DFT results

VFe (Pm-3m) by DFT (PBEsol) -> magnetic moment per atom 0.38 Bohr magnetons per atom; vs measured: net moment 0.41 μB/atom (roughly)
MgZnSi2O6 (Cm), on the lattice of MgZnGe2O6 by DFT (r2SCAN) (remark: doubtful) -> directionally averaged hole effective mass (harmonic mean) 6.840 mₑ
Ga3AlP2As2 (Pmm2), [001] axis strained uniaxially by +2% by HSE06@PBE -> theoretical E_gap 1.77 eV
Ba8NBi4F (C2/m) by DFT-LDA (remark: doubtful: the gap is so narrow that the bands may be inverted) -> directionally averaged hole effective mass (harmonic mean) 0.498 mₑ